First-principles data

| Formula | Symmetry | Case | Functional | Remark | Result | measured |
|---|---|---|---|---|---|---|
| Mo-Al compound MoAl2 | I4_1/amd, no. 141 | pressurized to 6 GPa | r²SCAN+rVV10 | doubtful: the average over energy may be far from the value at the Fermi level itself, and can even change the other way | mean density of states in a window of roughly ±0.4 eV centred on E_F 0.666 states/eV per atom | - |
| Co1 Ge2 Ni3 Si2 | Pmm2, no. 25 | - | LDA | - | mean density of states in a window of roughly ±0.4 eV centred on E_F 0.376 states/eV per atom | - |
| As2 B1 Sc1 | Amm2, no. 38 | - | r2SCAN | - | mean density of states in a window of roughly ±0.4 eV centred on E_F 0.211 states/eV per atom | - |
| C2 Ge1 Ta1 | P3m1, no. 156 | at the lattice parameters of TaSiC2 | PBE | doubtful | mean density of states in a window of roughly ±0.4 eV centred on E_F 0.180 states/eV per atom | - |
| Mo3 Se2 Sn1 Te6 | Imm2, no. 44 | - | rVV10 | - | mean density of states in a window of roughly ±0.4 eV centred on E_F 0.338 states/eV per atom | - |
| Sm-type Li | - | - | WC | - | mean density of states in a window of roughly ±0.4 eV centred on E_F 0.468 states/eV per atom | - |
| hafnium tantalum silicide HfTa3Si4 | Pmma, no. 51 | - | PW91 | - | mean density of states in a window of roughly ±0.4 eV centred on E_F 0.391 states/eV per atom | - |
| platinum bismuth antimonide Pt4Bi7Sb | R3, no. 146 | - | PBEsol | - | mean density of states in a window of roughly ±0.4 eV centred on E_F 0.346 states/eV per atom | - |
| Pt1 S1 Se1 | Cm, no. 8 | Cm-type ordering | LDA | - | mean density of states in a window of roughly ±0.4 eV centred on E_F 0.206 states/eV per atom | - |
| silver gold carbide AgAu3C8 | Amm2, no. 38 | - | LDA | - | mean density of states in a window of roughly ±0.4 eV centred on E_F 0.399 states/eV per atom | - |
| Co5Ag6Au | P3m1 | - | PBEsol | doubtful | mean density of states in a window of roughly ±0.4 eV centred on E_F 1.005 states/eV per atom; spin polarisation near the Fermi level -34.05 %; highest spin magnetic moment among all atomic sites 1.930 Bohr magnetons | - |
| magnesium mercury indium silicide Mg2HgIn2Si | Pm, no. 6 | - | PBEsol | - | mean density of states in a window of roughly ±0.4 eV centred on E_F 0.362 states/eV per atom | - |
| zinc oxide Zn3O4 | Fd-3m, no. 227 | at the lattice parameters of Ni3O4 | r2SCAN | - | mean density of states in a window of roughly ±0.4 eV centred on E_F 0.740 states/eV per atom | - |
| Hf1 O8 Si2 Ta1 | C2/m, no. 12 | -2.25% isotropic strain within the (100) plane | PBE+D3(BJ) | doubtful | mean density of states in a window of roughly ±0.4 eV centred on E_F 0.079 states/eV per atom | - |
| hafnium zirconium niobium oxide Hf2ZrNbO8 | Pmm2, no. 25 | +2% isotropic strain within the (001) plane | PBE | doubtful: the average over energy may be far from the value at the Fermi level itself, and can even change the other way | mean density of states in a window of roughly ±0.4 eV centred on E_F 0.253 states/eV per atom | - |
| titanium tantalum carbide TiTa5C6 | P-3m1, no. 164 | - | r2SCAN | - | mean density of states in a window of roughly ±0.4 eV centred on E_F 0.297 states/eV per atom | - |
| trigonal PtBi2 | P31m, no. 157 | - | PBEsol | - | mean density of states in a window of roughly ±0.4 eV centred on E_F 0.412 states/eV per atom | - |
| C1 N3 Nb4 | P-3m1, no. 164 | - | r2SCAN | - | mean density of states in a window of roughly ±0.4 eV centred on E_F 0.380 states/eV per atom; ΔE relative to the P-6m2 configuration -65.39 meV per atom | - |
| FeZnO2 | C2/m | on the lattice of FeNiO2 | PBEsol | doubtful | mean density of states in a window of roughly ±0.4 eV centred on E_F 0.557 states/eV per atom | - |
| tantalum ruthenium sulfide TaRuS4 | P2_1/c, no. 14 | pressurized to 5 GPa | PBE | - | mean density of states in a window of roughly ±0.4 eV centred on E_F 0.475 states/eV per atom | - |
| CuSn2ZnO4 | P4/nmm | - | LDA | doubtful | mean density of states in a window of roughly ±0.4 eV centred on E_F 0.210 states/eV per atom | - |
| zirconium tantalum niobium nitride ZrTa3Nb4N8 | P3m1, no. 156 | +0.5% isotropic strain within the (0001) plane | r2SCAN | - | mean density of states in a window of roughly ±0.4 eV centred on E_F 0.223 states/eV per atom; strain energy 1.162 meV per atom; mean in-plane stress σ_∥ (positive = tensile) 3.690 GPa | - |
| rhenium molybdenum oxide ReMoO6 | P4/nmm, no. 129 | -3% isotropic strain within the (001) plane | r2SCAN | doubtful | mean density of states in a window of roughly ±0.4 eV centred on E_F 0.194 states/eV per atom; strain energy 37.16 meV per atom | - |
| calcium ruthenium oxide Ca2RuO4 | Cmce, no. 64 | - | PBEsol | - | mean density of states in a window of roughly ±0.4 eV centred on E_F 0.416 states/eV per atom; spin polarisation near the Fermi level -7.94 %; highest spin magnetic moment among all atomic sites 0.816 Bohr magnetons | Ca2RuO4 (S-Pbca (insulating)): ordered moment = 1.3 μB (for Ru, neutron powder diffraction) |